We ran SevenNet-0 (machine-learned potential) on InNi2Co2Sb (No. 187) (remark: not the ground state) and found that its E_f is 0.0 eV/atom.

When an In3CuPt2La3(10-10) slab (No. 189) (slab thickness = 13.3 Å) is calculated with r2SCAN, the mean density of states in a window of roughly ±0.2 eV centred on EF is 0.681 states/eV per atom.

When Na2K2SeTe (No. 99) is calculated with PBEsol, the lattice parameter a is 4.831 Å, the c lattice constant is 7.990 Å, the density is 2.946 g/cc, the avg. NN distance rNN is 3.108 Å and the mean bond length at the K site for 9-fold coordination is 3.611 Å.

We ran r2SCAN+SOC on Pt2SrGe (No. 194) and found that its mean density of states in a window of roughly ±0.2 eV centred on EF is 0.454 states/eV per atom.

When an Ag2ScY3(110) slab (No. 123) (slab thickness = 10.1 Å) is calculated with LDA, the mean density of states in a window of roughly ±0.2 eV centred on EF is 1.111 states/eV per atom.

When a CoVGe(010) slab (No. 62) (slab thickness = 3.6 Å) is calculated with PBEsol, the mean density of states in a window of roughly ±0.2 eV centred on EF is 1.319 states/eV per atom.

We ran MS-PBEl on a Ni2CoTa(100) slab (No. 119) (slab thickness = 5.4 Å) and found that its mean density of states in a window of roughly ±0.2 eV centred on EF is 1.230 states/eV per atom.

We ran PBEsol on a neutral N interstitial in Ag4Al3 (Immm) (35-atom cell, Ag-rich) and found that its defect formation enthalpy ΔHf is 0.2 eV.

When a RhNb2(101) slab (No. 140) (slab thickness = 8.0 Å) is calculated with r2SCAN, the surface energy γ is 2.5 J/m².

We ran r2SCAN+D3(BJ) on Sn2ZrS2Se4 (No. 8) and found that its conduction-band effective mass is 0.84 m_e.

When Na2O (P42/mnm) is calculated with MACE-MPA-0 (machine-learned potential), the V/N is 17 Å³ per atom. In the lab, Na2O (Fm-3m) shows a volume of 14.25 Å³/atom (diffraction).

When a neutral Pt vacancy (VPt) (site 1 of 3) in Cu3Pt5 (No. 166) (calculated in a cell of 32 atoms) is calculated with rMS-RPBEl, the mean density of states in a window of roughly ±0.4 eV centred on EF is 0.812 states/eV per atom.